Simulation summary

With r2SCAN, we obtain for trititanium aluminide (space group No. 139) a modulus of rigidity (G) of 66 GPa and a tensile modulus of 165 GPa. In experiments on Ti3Al (P63/mmc), the shear modulus is 59 GPa and the Young's modulus is 145 GPa (polycrystal, 298 K, stoichiometric binary). Calculations on NiPdAl3 (space group No. 156) with r2SCAN yield a cell volume per atom of 14.7 Å^3/atom. Calculations on orthorhombic CoTe2 (space group Pnnm) with r2SCAN yield a cell volume per atom of 22.4 Å^3/atom. When it is measured, the volume is 21.60 Å³/atom (diffraction). With r2SCAN+U, we obtain for La16Ni8O33 (space group No. 81) (remark: the magnetic order is undecided) a magnetic moment per atom of 0.00 μ_B/atom. With r2SCAN, we obtain for germanium arsenide (space group No. 12) a cell volume per atom of 27.2 Å^3/atom. Calculations on zinc nitride fluoride (space group No. 122) with r2SCAN+rVV10 yield an E_form of -1.00 eV per atom. With r2SCAN, we obtain for hafnium carbodiimide (space group No. 14) an E_form of -0.62 eV per atom. With r2SCAN, we obtain for ordered Ga0.5Al0.5As (space group No. 33) an E_form of -0.53 eV per atom.